Computed values

| compound | functional | total magnetic moment per atom [μB per atom] | expt. |
|---|---|---|---|
| tetragonal V$_{2}$O(PO$_{4}$) | r²SCAN | 0.62 | VP0.5O2.5 (alloy, C2/c): saturation moment per atom 0.0775 μB (2 K, magnetisation) |